First-principles data

At the CHGNet 0.3.0 (machine-learned potential) level, ordered Al0.5In0.5N (11-20) in R3m, #160 (8.2 Å film) shows a surface energy of 0.83 J/m².
At the DFT (PBE) level, a S atom occupying a Br lattice site in RbSn2AsBr2 in P-6m2, #187 (1 in 8) (remark: doubtful) shows a theoretical widest gap near the Fermi level of 0.284 eV.
According to HSEsol, In2GaP2As in P3m1, #156 has a theoretical widest gap near the Fermi level of 0.924 eV and a theoretical gap between filled and empty levels of 0.924 eV.
According to DFT (PBEsol), IrCu2Al3 (010) in Cmmm, #65 (6.3 Å film) has a density of states within about 0.2 eV of the Fermi level of 0.366 states/eV per atom.
At the DFT (r2SCAN) level, D03 Mn3Si (110) (7.9 Å film) (remark: doubtful) shows a density of states within about 0.2 eV of the Fermi level of 0.861 states/eV per atom and a largest spin moment on one atom of 3.188 μB.
At the PBE+D3(BJ) level, a two-dimensional structure of Ti2S2Se in P-3m1, #164 (2 layers) shows a theoretical band gap of 0.00 eV.
At the DFT (r2SCAN) level, the neutral Si vacancy (site 2 of 3) in ordered Si0.5Ge0.125Sn0.375 in Cm, #8 (32-atom cell) shows a density of states within about 0.4 eV of the Fermi level of 0.176 states/eV per atom.
As measured, Al (Fm-3m) has a volume of 16.41 Å³/atom (diffraction). At the DFT (PBE) level, Al in Fm-3m shows a volume of 16.5 Å³ per atom.